Li5SbO5 in C2/m, uniaxial strain ∥ [001]: +1.5%
functional: PBEsol
low-frequency dielectric constant: 12

MoWCo4 in F-43m
functional: WC
density of states N(E) averaged over approximately EF ± 0.2 eV: 1.702 states/eV per atom
spin polarisation of the electronic states near the Fermi level: -8.06 %
maximum local spin moment: 0.228 μB

Cd2ZnTe3 in I-4m2
functional: vdW-DF2
computed minimum vertical band gap: 0.148 eV

θ-Al2O3
functional: HSE06@PBE
computed E_gap: 6.5 eV
measured: band gap 7.4 eV (θ)

TiV4Mo in F-43m, +0.8% uniaxial strain along [001]
functional: CHGNet 0.3.0 (machine-learned potential)
atomic volume: 14 A^3/atom

Ba3BPO3 in P6_3/mmc, +1% (0001) biaxial strain
functional: PBE
atomic volume: 24 A^3/atom
measured: unstrained Ba3BPO3 (P63/mmc): volume 22.13 Å³/atom (diffraction)

InFe3O6 in R3
functional: revPBE
computed E_gap: 0.6 eV

CdHgZnSe3 in Imm2, uniaxial strain ∥ [100]: -2.25%
functional: Stillinger-Weber (force field)
atomic volume: 26 A^3/atom